1. BaPtGe₃ (I4mm), (100)-oriented surface, 4.6 Å thick layer: PBEsol E_surf 0.9 J m-2
2. Ga2SbS4 (I4/m), (100) surface, 3.6 Å film: rMS-RPBEl (remark: doubtful: it includes the strain energy of another functional's geometry) E_surf 0.3 J m-2
3. InGa₂BAs₄ (R3m), (112̄0)-oriented surface, 9.8 Å thick layer: HSE06 calculated band gap 1.1 eV
4. LaFeO3 (Pnma): PBEsol lattice parameter a 5.377 angstrom, unit-cell edge length b 7.610 angstrom, c lattice constant 5.439 angstrom; vs experimental value: a = 3.92 Å (perovskite, on the paper's own axes)
5. BaI₄ (P1̄), (100)-oriented surface, 23.0 Å thick layer: HISS calculated band gap 2.5 eV
6. Mg₃Zn₈Ga (Cm), neutral Mg monovacancy (next to 3 Ga, 1 Mg and 12 Zn), vs. pure elements, 36 atoms/cell: PET-OMAD-S (machine-learned potential) formation energy 1.0 eV
7. Ti₂Ru (I4/mmm): r2SCAN electronic DOS in a window of about ±0.2 eV centered on the Fermi energy 0.967 states/eV per atom, average Fermi velocity 3.050 10⁵ m/s
8. MgCd2Sn3O6 (P1), P substituting for O (next to 2 Cd and 2 Sn), 1 in 12: r2SCAN+D3(BJ) net spin magnetization integrated over the cell 1 μ_B, maximum spin magnetic moment on a single atom 0.235 μ_B
9. CdMgZnS3 (Pm): PBEsol calculated band gap 1.8 eV
10. Ba2Au3Zn4Al (P-4m2), neutral Al vacancy, 40-atom cell, from the pure elements: PET-OMat-S (machine-learned potential) formation energy 0.7 eV
11. CoAg₃Cu₂ (C2/m): r2SCAN ΔHf 0.2 eV per atom
12. ordered Hf₀.₅Ti₀.₅B₂ (I4̄m2), Ag substituting for Ti, sublattice concentration 1/9: PBEsol (remark: doubtful) energy of substitution 6.6 eV
13. Na₂TcI₆ (R3̄): r2SCAN+SOC electronic DOS in a window of about ±0.4 eV centered on the Fermi energy 0.812 states/eV per atom
14. EuCrO₄ (I4₁/amd), (110)-oriented surface, 5.2 Å thick layer: r2SCAN total magnetic moment per atom 1.2 μB per atom
15. Nb₄VIr₅ (P4/mmm), (110)-oriented surface, 6.0 Å thick layer: HSE12 (remark: doubtful: it includes the strain energy of another functional's geometry) E_surf 3.2 J m-2
16. ordered In₀.₂₅Ga₀.₂₅Al₀.₅P (Pmm2), Si substituting for Ga, sublattice concentration 1/4: r2SCAN energy of substitution 1.7 eV
17. Y₂SnC (R3̄m), (112̄0)-oriented surface, 3.6 Å thick layer: r2SCAN average nearest-neighbor distance 2.464 angstrom, height difference between the highest and lowest nuclei in the film 1.784 angstrom, minimum nearest-neighbour distance 2.249 angstrom
18. Ti₄CoPt₃Si₄ (Pm), Ag substituting for Pt (site 2 of 3), sublattice concentration 1/6: vdW-DF3-opt2 electronic DOS in a window of about ±0.4 eV centered on the Fermi energy 0.561 states/eV per atom
19. zinc oxide (ZnO) (I4/m): HSE06 mean atomic volume 14 Å^3/atom; vs experimental value: ZnO (P63mc): volume 11.80 Å³/atom (diffraction)
20. D1a WNi₄, Mo substituting for W, 25% Mo doping: BEEF-vdW electronic DOS in a window of about ±0.4 eV centered on the Fermi energy 1.002 states/eV per atom
21. Hf₆Ga₂N (P3̄m1): r2SCAN+D3(BJ) electronic DOS in a window of about ±0.4 eV centered on the Fermi energy 0.726 states/eV per atom
22. ordered In₀.₆Ga₀.₄P (C2), Se substituting for P (site 1 of 3), sublattice concentration 1/15: HSE06 calculated max. energy gap near EF 1.574 eV, calculated occupied-unoccupied gap 0.000 eV
23. CsCl-type RuSi (Pm-3m): MS-PBEl electronic DOS in a window of about ±0.4 eV centered on the Fermi energy 0.128 states/eV per atom
24. Sb₆Se₂Te₇ (Cm): r2SCAN+D3(BJ) mean atomic volume 32 Å^3/atom